crystal & space group & case & method & remark & result & measured \\
\hline
AgLiTaNbO6 & R3 & +1% uniaxial strain along [0001] & PBE & doubtful & average electron effective mass 1.74 m_e & - \\
Ga2AlAs3 & P3m1, No. 156 & under biaxial strain of +3% in the (0001) plane, other dimensions fixed & PET-OMAD-S+D3(BJ) (machine-learned potential) & without LO-TO splitting & maximum zone-center phonon frequency (no LO-TO splitting) 353 cm⁻¹ & - \\
ZrPtS4 & P2/m, No. 10 & cell parameters taken from TiPtS4 & PBE+D3(BJ) & - & average distance from each atom to its closest neighbor 2.432 Å; mean bond length between the Zr site and its 6 nearest neighbours 2.526 Å & - \\
InGaSSe & P-6m2, No. 187 & - & PBE+D3(BJ) & - & average electron effective mass 0.13 m_e & - \\
Lu2ScAlO6 & I4/m, No. 87 & at 8 GPa & PBEsol & - & mean atomic volume 10.4 Å3/atom & - \\
Tl2SnPbI6 & P4/m, No. 83 & - & PET-OMAD-S (machine-learned potential) & - & ΔH_f -0.65 eV per atom & - \\
Cs2LiCr3F12 & R-3m, No. 166 & - & r2SCAN & - & net spin moment 0.50 μB per atom & - \\
RuRhAl2 & Fm-3m, No. 225 & cell parameters taken from RuCoAl2 & PBE & without LO-TO splitting & maximum zone-center phonon frequency (no LO-TO splitting) 369 cm⁻¹ & - \\
TiSnSe4 & Imma & -1.5% biaxial strain in the (001) plane & PBEsol & - & mean atomic volume 23.7 Å3/atom & - \\
MoSTe & - & sheet, +3% biaxial strain in its plane & PBEsol & - & strain energy 22.28 meV atom⁻¹; avg. in-plane σ_2D (tension > 0) 3.683 N/m & - \\
TiIn2 & I4/mmm, No. 139 & - & PBEsol & - & (ρλ)_c 28.43 10⁻¹⁶ Ω m² & - \\
HfGeSi2O8 & I-4m2, No. 119 & -1% equibiaxial strain in (001) & PBEsol & - & theoretical band gap E_g 1.65 eV & - \\
SnVSeTe3 & P3m1 & - & LDA & - & net spin moment 0.14 μB per atom & - \\
Ag2MnSiO4 & P-3m1, No. 164 & +3% equibiaxial strain in (0001) & PBE+D3(BJ) & - & DOS within ~0.2 eV of E_F 0.231 states/eV per atom; spin polarization around the Fermi energy -63.02 %; largest single-site spin moment (m_max) 2.615 μ_B; avg. in-plane stress (+ = tension) 9.616 GPa & - \\
Ba2ZrNbO6 & P4/mmm, No. 123 & - & PBEsol & - & crystal density 6.553 g cm⁻³; average distance from each atom to its closest neighbor 2.218 Å; cell parameter a 4.124 Å; c-axis lattice parameter 8.267 Å; mean bond length between the Zr site and its 6 nearest neighbours 2.080 Å & - \\
gamma-InSe & - & uniaxial strain ε = +0.75% along [11-20] & PET-MAD-S 1.6+D3(BJ) (machine-learned potential) & - & mean atomic volume 29.3 Å3/atom & - \\
cubic SbRb3 & Fm-3m, No. 225 & - & MACE-MPA-0 (machine-learned potential) & - & mean atomic volume 42.8 Å3/atom & - \\
AlB2-type YB2 & - & -2% equibiaxial strain in (0001) & PBEsol & - & DOS within ~0.2 eV of E_F 0.353 states/eV per atom; average v_F 5.925 10⁵ m/s & - \\
Fe2CoPd & P4/mmm, No. 123 & - & PBEsol & - & mean atomic volume 12.1 Å3/atom & - \\
CdHgZn2S4 & P3m1, No. 156 & +1% equibiaxial strain in (0001) & PBEsol & - & theoretical band gap E_g 0.64 eV & - \\
MgGeO2 & Pm, No. 6 & - & PBE & - & mean bond length between the Ge site and its 4 nearest neighbours 2.234 Å & - \\
InGaSb2 & P3m1 & - & SevenNet-l3i5 (machine-learned potential) & - & min. optical phonon freq. at Γ (imag. as negative) 25.56 cm⁻¹ & - \\
2H-SiC & P63mc & - & optB86b-vdW & - & mean atomic volume 10.5 Å3/atom & volume 10.34 Å³/atom (diffraction) \\
InPtAgGa & F-43m, No. 216 & - & PBE & - & average v_F 8.852 10⁵ m/s & - \\
FeTaS4 & P-6m2, No. 187 & +3% equibiaxial strain in (0001) & PBE+D3(BJ) & - & strain perpendicular to the (0001) plane -1.318 % & - \\
NbRuMo & P3m1 & - & PBE & - & DOS within ~0.2 eV of E_F 1.197 states/eV per atom; average v_F 3.917 10⁵ m/s & - \\
La3Co4In4 & C2/m, No. 12 & - & PBE & - & net spin moment 0.00 μB per atom & - \\
WSSe & P3m1, No. 156 & - & WC & - & DOS within ~0.2 eV of E_F 0.372 states/eV per atom; average v_F 3.754 10⁵ m/s & - \\
Cs2LiMnC6N6 & Fm-3m & -1% uniaxial strain along [110] & PBE & doubtful & DOS within ~0.4 eV of E_F 0.233 states/eV per atom; spin polarization around the Fermi energy -100 % & - \\
ordered In0.5Ga0.5N & P-6m2, No. 187 & - & LAK & - & theoretical min. direct gap 0.880 eV & In0.5Ga0.5N (alloy, wurtzite, P63mc): band gap 1.75 eV (film, 295 K, optical absorption) \\
ilmenite-type ZnSiO3 & - & - & SevenNet-0 (machine-learned potential) & - & arithmetic mean of the Voigt and Reuss shear moduli 52.78 GPa; E_Hill 144.3 GPa; total-energy difference E − E_Ibam 120.5 meV atom⁻¹; ν_VRH 0.367 & - \\
Ag4CuAuIn2 & Pmm2 & - & PBE & - & DOS within ~0.2 eV of E_F 0.318 states/eV per atom & - \\